Calculated properties

When spinel ZnIn2O4 (face: (1 1 1)) is calculated with r2SCAN+U, the surface energy of the most stable (111) termination is 1.39 J/m².

When orthorhombic NdCu2Mn5O12 (Immm) is calculated with r2SCAN, the volume per atom is 9.8 Å³/atom.

We ran r2SCAN on CdGa4Sb4S (I-4) and found that its bulk modulus K is 51 GPa.

When SrMgHf7O16 (P1) is calculated with PBE0, the magnetic moment per atom is 0.00 μB per atom.

We ran r2SCAN on orthorhombic GaOF (Pnma) and found that its bulk modulus K is 130 GPa.

When monoclinic Ru2Ir3(010) (C2/c) is calculated with r2SCAN, the surface energy γ is 2.94 J/m².

When monoclinic GdCuS2 (P21/c) is calculated with HSE06, the theoretical Eg^dir is 2.18 eV.

When monoclinic NaCu3Se2 (C2/m) is calculated with r2SCAN+rVV10, the volume per atom is 17.8 Å³/atom.

When rhombohedral TlBi2Se4 (R-3m) is calculated with r2SCAN+rVV10, the E_form is -0.38 eV atom⁻¹.

When monoclinic Ca2MnTaO6 (P21/m) is calculated with HSE06, the magnetic moment per atom is 0.00 μB per atom.

We ran r2SCAN on BaCu2S2 (Pnma) and found that its density ρ is 5.68 g cm⁻³, its energy relative to the most stable decomposition products is 10 meV/atom and its E_coh per atom is 4.26 eV atom⁻¹.

When tetragonal Cs2CaF4 (I4/mmm) is calculated with HSE06, the theoretical Eg^dir is 8.47 eV and the theoretical band gap in the presence of spin-orbit coupling is 8.28 eV.

When orthorhombic SrNi3B(011) (Imma) is calculated with r2SCAN (remark: on (011), next to Ni and Sr), the H2S dissociated-state energy with the fragments next to each other (r2SCAN meta-GGA) is -3.04 eV.

We ran r2SCAN on hexagonal ZrNiIr (P63/mmc) and found that its density ρ is 12.66 g cm⁻³, its energy relative to the most stable decomposition products is -11 meV/atom, its E_coh per atom is 6.53 eV atom⁻¹ and its density of states at the Fermi level is 0.53 per eV per atom.

When rhombohedral Hf2PSe2 (R-3m) is calculated with r2SCAN+D4, the theoretical bandgap is 0.00 eV.

We ran r2SCAN on rhombohedral AcGaN(01-12) (R-3m) and found that its work function Φ is 2.48 eV.

When La4Co2Sn5 (Amm2) is calculated with r2SCAN (remark: with most of the surface rearranged), the mean specific surface energy of the Wulff polyhedron is 0.764 J/m², the fractional area of the dominant set of symmetry-equivalent faces on the Wulff polyhedron is 44 %, the particle flatness (Wulff model) is 1.06, the particle elongation (Gibbs–Wulff construction) is 1.08, the ECS sphericity is 0.95 and the formation energy of a 5 nm nanoparticle is -0.373 eV atom⁻¹.

When monoclinic BiSb3S6 (P21/m) is calculated with HSE06+D3, the theoretical Eg^dir is 1.40 eV, the theoretical band gap in the presence of spin-orbit coupling is 1.17 eV, the density ρ is 5.43 g cm⁻³ and the energy relative to the most stable decomposition products is 21 meV/atom.

When a single copper impurity atom in hexagonal NbB2 is calculated with r2SCAN, the ΔH_sol(Cu) is 0.84 eV, the solution energy of Cu at the solubility limit is 0.84 eV, the change in supercell volume due to one Cu atom is 7.6 Å³ and the ΔH_sol(saturation) − ΔH_sol(elemental reference) is 0.00 eV.

We ran r2SCAN on rhombohedral ZrTa3C4 (R-3m) and found that its volume per atom is 11.5 Å³/atom.

We ran GW (G₀W₀@r2SCAN) on tetragonal MgZn3Se4 (I-42m) (start: r²SCAN) and found that its theoretical bandgap is 3.20 eV.

When tetragonal Li2ZnSnTe4 (I-42m) is calculated with r2SCAN, the magnetic moment per atom is 0.00 μB per atom.

We ran r2SCAN+U, from the elastic constants on cubic Sr16Co7InNb8O48 (Fm-3m) and found that its polycrystalline P-wave velocity VP is 7.46 km s⁻¹, its polycrystalline transverse sound velocity is 4.33 km s⁻¹ and its Debye temperature (TD) derived from the elastic tensor is 624 K.

When trirutile-type MgTa2O6 (compare: structure) is calculated with LDA, the theoretical Kohn–Sham gap in the local-density approximation (LDA) is 2.94 eV. Experimentally, it has an optical gap of 4.28 eV (at an unstated temperature, from the absorption edge in transmission, on a single crystal).